Simulation summary

DFT-r2SCAN predicts that ordered LaSn0.25Ge0.75 (space group Cm, no. 8) (-2% isotropic strain within the (010) plane) (remark: without LO-TO splitting) has a highest zone-center phonon frequency of 172 cm-1. DFT-r2SCAN gives AuAlS2 (space group P63/mmc, no. 194) a formation energy of -0.88 eV/atom. SCAN predicts that MgAg2SiTe4 (space group I-42m) (-3% biaxial strain in the (100) plane) has a calculated smallest direct gap of 0.811 eV. optB88-vdW predicts that barium hexafluoroplumbate (space group R-3m, no. 166) has a volume of 16.3 Å³/atom. As measured, it has a volume of 15.08 Å³/atom (diffraction). PET-OMAD-S (machine-learned potential) gives RbKAgRhH6 (space group P3m1, no. 156) a formation energy of -0.27 eV/atom. DFT-PBEsol predicts that NiCoO2 (space group R-3m) has a volume of 9.3 Å³/atom. r2SCAN+rVV10+SOC gives Ge4F4I3Br (space group Cm, no. 8) a volume of 24.7 Å³/atom. mBEEF predicts that Hf2ZnN (space group R-3m) has a volume of 15.1 Å³/atom. MS-B86bl predicts that Nb2CuAl (space group I4/mmm) has a volume of 15.7 Å³/atom. optB86b-vdW gives Al3AsSb2 (space group I-4m2) (-2.4% biaxial strain in the (001) plane) a calculated smallest direct gap of 0.912 eV. DFT-HSE06 gives ZnHgS2 (space group Pmn21) (-1.5% biaxial strain in the (001) plane) a volume of 23.7 Å³/atom. rev-vdW-DF2 gives LaYRu2Si2 (space group P4mm, no. 99) a density of states within about 0.2 eV of the Fermi level of 0.732 states/eV per atom. DFT-PBEsol gives K3NaMoWO8 (space group P3m1, no. 156) (+1% strain along the [11-20] axis, no transverse cell relaxation) (remark: doubtful: the cells may differ in a second way, such as a distortion that only some of them made, so their differences needn't come from the stated change) a lowest optical phonon at the zone centre (negative if imaginary) of -32.12 cm⁻¹. N12 gives PNO (space group Cc, no. 9) a volume of 12.9 Å³/atom. HISS gives Mo4CoP (space group I422) a volume of 13.4 Å³/atom. PBE0 predicts that Bi2AsPSe8 (space group P1, no. 1) has a calculated band gap of 1.54 eV.